DFT results

| Crystal | Space group | System | lab value | Theory | Mean atomic volume [A^3/atom] |
|---|---|---|---|---|---|
| HfTaGaC | P-3m1 | - | - | DFT-PBEsol | 14.9 |
| Sc4CuRuAg4 | Cmmm | - | - | PET-OMat-S (machine-learned potential) | 18.2 |
| MoCu3 | Pmm2 | - | - | EAM (force field) | 13.5 |
| Ge2LaNbO6 | R3 | - | - | rVV10 | 14.7 |
| Ti2Rh | I4/mmm | -3% uniaxial strain along [001] | - | mBEEF | 14.9 |
| InAlB2As4 | Pmm2 | - | - | DFT-r2SCAN | 19.2 |
| Pb2Mg2SeSTe2 | Pm | - | - | N12 | 26.5 |
| LiSrCuClF5 | P1 | - | - | SevenNet-0 (machine-learned potential) | 14.8 |
| ScTiRe4 | F-43m | - | - | r²SCAN+rVV10 | 16.5 |
| Ba3P2O2S6 | P-3m1 | - | - | MACE-MPA-0+D3(BJ) (machine-learned potential) | 24.4 |
| Ni2CuIn | P4/mmm | - | - | MS-B86bl | 12.9 |
| Ca2La2IrRu3Sn4 | Fmm2 | - | - | DFT-r2SCAN | 24.4 |
| Al2S2Se | Imm2 | - | - | DFT-PBEsol | 22.2 |
| TiNbRu6 | P4/mmm | - | - | PET-MAD-S 1.6 (machine-learned potential) | 14.3 |
| γ-FeSi2 | - | +0.5% biaxial strain in the (111) plane | unstrained FeSi2 (P4/mmm): volume = 12.47 Å³/atom (diffraction) | DFT-PBEsol | 12.9 |
| HHgCl3 | P-1 | at 1.5 GPa | - | HSE06+D3 | 23.4 |